First-principles data

Formula, Symmetry, Case, Theory, Volume [Å³ per atom], measured
ZnRh3, I4/mmm, -, DFT-HSE06, 13.5, -
rhombohedral Y₂IrNi₃, R-3m, -, DFT-r2SCAN, 15.8, -
monoclinic Zn₂Ga₂Sn₂BiSb₅, C2, -, DFT-PBEsol, 30.8, -
tetragonal YTi₂N₃, I4/mmm, at 1.5 GPa, DFT-HSE06, 11.0, -
trigonal NaLi₂YP₂, P-3m1, -, DFT-r2SCAN, 17.6, -
Y3ScC2Se2, P3m1, -, optB88-vdW, 19.3, -
tetragonal NaCuC₂, P4/mmm, -, MACE-MPA-0 (machine-learned potential), 17.7, -
tetragonal Rh₅Ir, P4/mmm, -, PET-OMAD-S (machine-learned potential), 13.6, -
Na2PtI6, R-3, -3% uniaxial strain along [11-20], rVV10, 34.7, -
MgK2ZnH2F4, I4/mmm, -, DFT-HSE06, 13.4, -
HgCrF6, R-3, -, DFT-PBEsol, 13.7, volume = 13.54 Å³/atom (diffraction)
tetragonal LaZrAs, P4/nmm, -, PET-MAD-S 1.6 (machine-learned potential), 24.7, -
orthorhombic Fr₂CuAgTiTe₄, C222, -, DFT-PBEsol, 33.5, -
tetragonal Zr₂Si, I4/mcm, -, r2SCAN+SOC, 19.4, volume = 19.29 Å³/atom (diffraction)
cubic PtRuAl₂, Fm-3m, -, DFT-r2SCAN, 13.6, -
alpha-quartz GeO2, P3121, +1.5% biaxial strain in the (0001) plane, SG4, 14.1, unstrained GeO2 (P3221): volume = 13.53 Å³/atom (diffraction)